DFT results

DFT-PBEsol gives Hf2Ti3MoN6 (P-3m1, no. 164) a volume of 10 Å³/atom.
MACE-MPA-0 (machine-learned potential) predicts that Cu3AuAg8 (C2/m, no. 12) has a volume of 17 Å³/atom.
PET-OMat-S (machine-learned potential) gives B2 RhAl (-1% uniaxial strain along [110]) a volume of 13 Å³/atom.
DFT (LDA) gives NbRhPtZn (I-4m2) a volume of 14 Å³/atom.
DFT-HSE06 gives Fr2NaInF6 (Fm-3m, no. 225) a volume of 19 Å³/atom.
DFT-PBEsol predicts that Ti5Ge (Cmmm, no. 65) has a volume of 16 Å³/atom.
DFT-r2SCAN predicts that Ti3NbC2N2 (Cmmm) has a volume of 10 Å³/atom.
DFT-PBEsol gives MgBe5S2Te4 (P3m1, no. 156) (+3% uniaxial strain along [0001]) a volume of 21 Å³/atom.
DFT-HSE06 gives NaCl-type GaTe a volume of 25 Å³/atom. In experiments on GaTe (C2/m), the volume is 29.94 Å³/atom (diffraction).
TPSS predicts that CrB-type CaSi (-1% uniaxial strain along [100]) has a volume of 24 Å³/atom. In the lab, unstrained CaSi (Cmcm) shows a volume of 24.22 Å³/atom (diffraction).
DFT-PBEsol gives Ni3In (P63/mmc, no. 194) a volume of 13 Å³/atom.
DFT-PBEsol predicts that Cd2SO (Cm, no. 8) has a volume of 20 Å³/atom.